## cadmium fluoride (CdF2), 2D sheet
PBE results
mean in-plane Young's modulus of the sheet: 37.63 N/m

## potassium tetrachloroplatinate (K2PtCl4) (space group P4/mmm, no. 123)
r2SCAN+rVV10 results
mean electron mass: 0.84 electron masses

## hcp Sc (space group P63/mmc), +2.25% biaxial strain in the (10-10) plane, other dimensions held
PBEsol results
lowest optical phonon at the zone centre (negative if imaginary): 129.9 cm⁻¹

## GeSi4 (space group Cm, no. 8)
HSE06@PBE results
computed smallest direct gap: 1.511 eV

## Ga2PdY (space group Cmmm, no. 65)
WC results
density of states within about 0.2 eV of the Fermi level: 0.517 states/eV per atom

## SnZnBr6 (space group R-3, no. 148), at the lattice parameters of ZnTiBr6
PBEsol results
mean distance to the nearest neighbour: 2.571 Å
mean distance from the Sn site to its 6 nearest neighbours: 2.620 Å

## ZnO (space group F-43m), -1.5% biaxial strain in the (111) plane
PET-OMat-S (machine-learned potential) results
lowest optical phonon at the zone centre (negative if imaginary): 373.2 cm⁻¹

## SrSi (space group Pnma)
r2SCAN results
computed band gap: 0.0 eV

## NiPd4Pt3Si8 (space group Pm, no. 6)
MACE-MPA-0 (machine-learned potential) results
shear modulus (Hill average): 64.62 GPa
Young's modulus (Hill average): 170.7 GPa
Poisson's ratio (Hill average): 0.321
longitudinal speed of sound in a polycrystal: 5.165 km/s
transverse speed of sound in a polycrystal: 2.653 km/s
elastic Debye temperature: 361.7 K

## rutile (titanium dioxide)
r2SCAN results
computed band gap: 2.2 eV
experiment: band gap 3.0 eV (rutile, direct)

## rhenium tetraboride (ReB4) (space group Immm, no. 71), (010) plane strained biaxially by +0.75%
PBE results
longest distance from Re to its first shell of neighbours: 2.309 Å
strain normal to the (010) plane: -0.457 %

## Hg2Mg2S3Se (space group P3m1)
PBE results
volume: 26 Å³ per atom

## fcc platinum
WC+SOC results
remark: doubtful
density of states within about 0.4 eV of the Fermi level: 1.431 states/eV per atom

## Li2La (space group P6/mmm, no. 191)
PBEsol results
lowest optical phonon at the zone centre (negative if imaginary): 132.3 cm⁻¹

## CaSrZr2O6 (space group Cmmm)
WC results
energy of formation: -3.5 eV per atom

## Ga3PAsSb (space group P3m1, no. 156)
HSE06 results
computed band gap: 0.4 eV

## V4MnK2O13 (space group I4mm, no. 107)
PBE+U results
net moment: 0.1 μB per atom

## MoWO6, 2D sheet, ε_biax = -2% in plane
PBEsol results
hole mass (harmonic mean over directions): 1.153 m_e
energy relative to the unstrained cell: 11.61 meV/atom
mean in-plane stress, positive in tension: -5.161 N/m

## CdZnC4N4S4 (space group I-4), -1.2% biaxial strain in the (001) plane
PBEsol results
strain normal to the (001) plane: 2.260 %

## SnGeSi2O8 (space group Immm, no. 71)
MACE-MPA-0 (machine-learned potential) results
energy of formation: -2.2 eV per atom

## HfTa2ZrN4 (space group Cmmm, no. 65), at 3 GPa
PBE results
density of states within about 0.2 eV of the Fermi level: 0.382 states/eV per atom

## PbSn2In3Li2 (space group Pmmm, no. 47), (001) plane strained biaxially by +1.5%
PBEsol results
remark: doubtful: it includes the strain energy of another functional's geometry
energy relative to the unstrained cell: 2.168 meV/atom

## As2SeTe2 (space group R3m, no. 160)
PBE+D3(BJ) results
energy of formation: 0.0 eV per atom

## AlCoMoTi (space group Pmmm, no. 47), biaxially strained by +3% in the (010) plane, cell otherwise fixed
PBE results
computed band gap: 0.0 eV

## alpha-gallium oxide (space group R-3c, no. 167), uniaxially strained by -1.5% along [1-100]
LDA results
mean electron mass: 0.24 electron masses
experiment: Ga2O3 (alpha (corundum, rhombohedral), R-3c): electron mass 0.297 m_e (film, in the basal plane, infrared ellipsometry)

## Sc3Y2N5 (space group C2/m, no. 12)
PBE results
remark: doubtful: it includes the strain energy of another functional's geometry
energy of formation: -2.0 eV per atom

## cesium telluride (Cs2Te) (space group P6_3/mmc, no. 194)
PBEsol results
elastic constant C33: 20.83 GPa
elastic constant C44: 7.10 GPa

## ScRhLi2O4 (space group P-3m1, no. 164)
HSE06 results
computed smallest direct gap: 3.261 eV

## AgSbNCl (space group R3m)
rev-vdW-DF2 results
volume: 19 Å³ per atom

## NbHfAs4 (space group Cm, no. 8)
PBEsol results
density: 8.571 g/cm³
mean distance to the nearest neighbour: 2.626 Å
lattice constant a: 9.491 Å
lattice constant b: 3.331 Å
lattice constant c: 7.996 Å
β of the conventional cell: 118.9 °

## Co3ScC (space group Pm-3m, no. 221)
PBE results
volume: 11 Å³ per atom

## Ba2TiNbS6 (space group P-3m1)
PBE results
computed band gap: 0.0 eV